DFT results

r²SCAN run on Ba3Ag3AuIn2 in Cm, -1% biaxial strain in the (100) plane finished: average volume per atom = 30.0 Å³ per atom
GAM run on Ti7In in Cmmm, at 3 GPa finished: average volume per atom = 17.5 Å³ per atom
r²SCAN run on MgHgTe2 in Aem2, No. 39 finished: average volume per atom = 34.6 Å³ per atom
MACE-MPA-0 (machine-learned potential) run on MgLi2SnS4 in I-42m, No. 121 finished: average volume per atom = 22.5 Å³ per atom
r²SCAN run on Fe2NiPd in P4/mmm, No. 123 finished: average volume per atom = 12.5 Å³ per atom
r2SCAN+D3(BJ) run on bromine in Immm, No. 71 finished: average volume per atom = 29.6 Å³ per atom; vs experiment: Br (Cmce): volume = 33.99 Å³/atom (250 K, diffraction)
HSE run on Zr3PdNiCuAl3 in P-6, No. 174 finished: average volume per atom = 16.7 Å³ per atom
PET-OMat-S (machine-learned potential) run on Cd3HfSe2Br6 in P21/c, No. 14 finished: average volume per atom = 33.0 Å³ per atom